Computed values

With MACE-MPA-0 (machine-learned potential), we obtain for ordered Ta₀.₁₂₅Nb₀.₈₇₅C [P2/m, No. 10] a compression modulus of 341 GPa.
In experiments on PbS (galena, Fm-3m) at ambient pressure, the bulk modulus is 59.3 GPa (single crystal, 298 K, from single-crystal elastic constants). Calculations on rock-salt lead(II) sulfide (4 GPa) with WC yield a compression modulus of 80 GPa.
With SevenNet-0 (machine-learned potential), we obtain for Hf₅TaN₆ (hafnium tantalum nitride) [Amm2, No. 38] a compression modulus of 298 GPa.
With MACE-MPA-0 (machine-learned potential), we obtain for SrPbZr2O6 [Pmm2] a compression modulus of 127 GPa.
In experiments on SnSe (alpha-SnSe, GeS type, orthorhombic Pnma), the bulk modulus is 31.1 GPa (synchrotron powder XRD in DAC). Calculations on NaCl-type tin monoselenide with LDA yield a compression modulus of 59 GPa.
With PET-OMat-S (machine-learned potential), we obtain for TaVMoO₈ (tantalum vanadium molybdenum oxide) [P1, No. 1] (P1-ordered, unlike-pair fraction 100%) a compression modulus of 98 GPa.
When InP (cubic, F-43m) is measured, the bulk modulus is 71 GPa. Calculations on indium phosphide [P6̄m2, No. 187] with GGA-PBEsol yield a compression modulus of 71 GPa.
With r2SCAN+SOC, we obtain for cesium bismuthide [Fm3̄m, No. 225] (2 GPa) a compression modulus of 19 GPa.